Calculated properties

Q: What does DFT (PBEsol) give for ordered Hf$_{0.125}$Zr$_{0.875}$N [C2/m, No. 12] (-2.25% biaxial strain in the (001) plane, other dimensions held)?
A: The DOS within ~0.4 eV of E$_F$ is 0.300 states/eV per atom, the strain energy is 24.70 meV per atom and the mean biaxial stress (tension positive) is -15.58 GPa.

Q: What does r2SCAN meta-GGA give for Ba$_3$Ru$_2$SnO$_9$ [Cmmm, No. 65]?
A: The DOS within ~0.4 eV of E$_F$ is 0.207 states/eV per atom, the electron spin polarization in an energy window around E$_F$ is -61.07 % and the largest local magnetic moment (spin contribution) is 1.214 μB.

Q: What does DFT (PBEsol) give for ordered Zr$_{0.5}$Ti$_{0.5}$VO$_4$ [C222, No. 21]?
A: The DOS within ~0.4 eV of E$_F$ is 0.426 states/eV per atom, the electron spin polarization in an energy window around E$_F$ is 88.69 % and the largest local magnetic moment (spin contribution) is 0.950 μB.

Q: What does GFN1-xTB (tight binding) give for TaW$_2$MoSe$_8$ [P3m1, No. 156] (-3.6% biaxial strain in the (0001) plane)?
A: The DOS within ~0.4 eV of E$_F$ is 0.321 states/eV per atom, the strain energy is 28.68 meV per atom and the mean biaxial stress (tension positive) is -6.804 GPa.

Task: estimate the r2SCAN+SOC result for TiTaSi2 [Pm].
Answer: DOS within ~0.4 eV of E$_F$ 0.484 states/eV per atom

Task: estimate the DFT (PBEsol) result for ordered WGe$_{0.5}$Si$_{1.5}$ [P2/m, No. 10] (+2.25% shear strain between [001] and [010]).
Answer: DOS within ~0.4 eV of E$_F$ 0.165 states/eV per atom, strain energy 3.485 meV per atom and shear stress 3.605 GPa

Q: What does rSCAN give for Hf$_2$TiNbN$_4$ [Pmn2$_1$, No. 31] (+2% biaxial strain in the (001) plane)?
A: The DOS within ~0.4 eV of E$_F$ is 0.362 states/eV per atom, the strain energy is 16.10 meV per atom and the mean biaxial stress (tension positive) is 11.96 GPa.

Q: What does r2SCAN meta-GGA give for SnWS$_4$ [Imma, No. 74] (+1.5% biaxial strain in the (001) plane)?
A: The DOS within ~0.4 eV of E$_F$ is 0.343 states/eV per atom, the strain energy is 2.719 meV per atom and the mean biaxial stress (tension positive) is 1.191 GPa.

Q: What does DFT (PBE) give for YCr6Ge6 [P6/mmm]?
A: The DOS within ~0.4 eV of E$_F$ is 0.787 states/eV per atom.

Q: What does r2SCAN+rVV10 give for PbSi$_3$C$_2$Ge$_2$ [P3m1, No. 156]?
A: The DOS within ~0.4 eV of E$_F$ is 0.235 states/eV per atom.

Task: estimate the DFT (PBE) result for Fe$_7$Co$_6$Ni [P2/m, No. 10] (+1% biaxial strain in the (001) plane).
Answer: DOS within ~0.4 eV of E$_F$ 0.806 states/eV per atom, electron spin polarization in an energy window around E$_F$ -62.59 %, largest local magnetic moment (spin contribution) 2.829 μB, strain energy 1.982 meV per atom and mean biaxial stress (tension positive) 2.748 GPa

Task: estimate the AM05 result for Ti$_3$Ge$_2$Si [P6$_3$/mmc, No. 194].
Answer: DOS within ~0.4 eV of E$_F$ 0.391 states/eV per atom

Q: What does DFT (PBEsol) give for HfTiTaN3 [P-3m1]?
A: The DOS within ~0.4 eV of E$_F$ is 0.389 states/eV per atom.

Task: estimate the optB86b-vdW result for VSiC$_2$ [P3m1, No. 156] (on the lattice of NbSiC2).
Answer: DOS within ~0.4 eV of E$_F$ 0.439 states/eV per atom

Task: estimate the DFT (PBE) result for ζ-FeZn$_{13}$ (+0.8% biaxial strain in the (001) plane).
Answer: DOS within ~0.4 eV of E$_F$ 0.280 states/eV per atom

Task: estimate the revTPSS result for ReWMoO$_9$ [P2/m, No. 10] (on the lattice of CrWMoO9).
Answer: DOS within ~0.4 eV of E$_F$ 0.119 states/eV per atom

Task: estimate the DFT-LDA result for Ta2VC3 [C2/c] (+1.12% shear strain between [100] and [010]).
Answer: DOS within ~0.4 eV of E$_F$ 0.444 states/eV per atom

Task: estimate the DFT (PBE) result for TiMoGe$_4$ [P2/c, No. 13] (on the lattice of TiMoSi4).
Answer: DOS within ~0.4 eV of E$_F$ 0.426 states/eV per atom

Q: What does DFT (PBEsol) give for PbSiGe$_2$ [Ima2, No. 46] (C2 order)?
A: The DOS within ~0.4 eV of E$_F$ is 0.156 states/eV per atom and the ΔE relative to the P-4m2 configuration is 10.98 meV per atom.

Q: What does revPBE give for bcc Sb (remark: doubtful)?
A: The DOS within ~0.4 eV of E$_F$ is 0.604 states/eV per atom.

Task: estimate the DFT (PBE) result for PtNi$_3$Si$_8$ [P4/mmm, No. 123].
Answer: DOS within ~0.4 eV of E$_F$ 0.299 states/eV per atom

Task: estimate the DFT (PBE) result for NbSi5C6 [P3m1] (-1.6% biaxial strain in the (0001) plane).
Answer: DOS within ~0.4 eV of E$_F$ 0.203 states/eV per atom

Q: What does DFT (PBE) give for Ir$_2$CoNi$_5$Si$_8$ [Pm, No. 6] (+1.5% biaxial strain in the (001) plane)?
A: The DOS within ~0.4 eV of E$_F$ is 0.330 states/eV per atom, the strain energy is 4.975 meV per atom and the mean biaxial stress (tension positive) is 4.211 GPa.

Task: estimate the PBE+D3(BJ) result for TiZr$_2$TaSe$_8$ [C2/m, No. 12] (-1.5% biaxial strain in the (100) plane) (remark: doubtful: the average over energy may be far from the value at the Fermi level itself, and can even change the other way).
Answer: DOS within ~0.4 eV of E$_F$ 0.356 states/eV per atom

Q: What does DFT (PBE) give for ZrMo$_2$N$_3$ [P6$_3$22, No. 182]?
A: The DOS within ~0.4 eV of E$_F$ is 0.407 states/eV per atom.

Q: What does r2SCAN meta-GGA give for CrN [I4/mmm, No. 139] (at 2.5 GPa) (remark: doubtful)?
A: The DOS within ~0.4 eV of E$_F$ is 0.110 states/eV per atom.

Task: estimate the DFT (PBE) result for MnFeNi$_2$ [Pmmm, No. 47] (-3.6% biaxial strain in the (001) plane).
Answer: DOS within ~0.4 eV of E$_F$ 0.978 states/eV per atom and largest local magnetic moment (spin contribution) 2.734 μB

Task: estimate the AM05 result for Mn$_6$SSe$_4$Te [P3m1, No. 156] (on the lattice of Zn6SSe4Te).
Answer: DOS within ~0.4 eV of E$_F$ 0.670 states/eV per atom, electron spin polarization in an energy window around E$_F$ -26.15 % and largest local magnetic moment (spin contribution) 3.889 μB

Task: estimate the DFT (PBEsol) result for ZrFe$_6$Ge$_6$ [P6/mmm, No. 191] (-2.4% biaxial strain in the (11-20) plane).
Answer: DOS within ~0.4 eV of E$_F$ 0.943 states/eV per atom, electron spin polarization in an energy window around E$_F$ -41.30 %, largest local magnetic moment (spin contribution) 1.453 μB, strain energy 15.67 meV per atom and mean biaxial stress (tension positive) -7.485 GPa
When unstrained ZrFe6Ge6 (P6/mmm) is measured, the ordered moment is 1.96 μB (for Fe, 2 K, powder neutron diffraction).

Q: What does revTPSS give for Hf$_3$TaTi$_2$N$_6$ [C2/m, No. 12] (-4.5% biaxial strain in the (001) plane)?
A: The DOS within ~0.4 eV of E$_F$ is 0.360 states/eV per atom.

Task: estimate the DFT (PBEsol) result for tetragonal IrV.
Answer: DOS within ~0.4 eV of E$_F$ 1.056 states/eV per atom

Q: What does DFT (PBE) give for WVSi$_4$ [I4$_1$/amd, No. 141]?
A: The DOS within ~0.4 eV of E$_F$ is 0.321 states/eV per atom.